First-principles data

Formula; Space group; Method; Volume [Å³/atom]; observed
CuF4Zn; I-4, #82; DFT (r2SCAN); 14.5; -
UTeO5; Pbcm; r2SCAN+rVV10; 13.9; volume 15.30 Å³/atom (diffraction)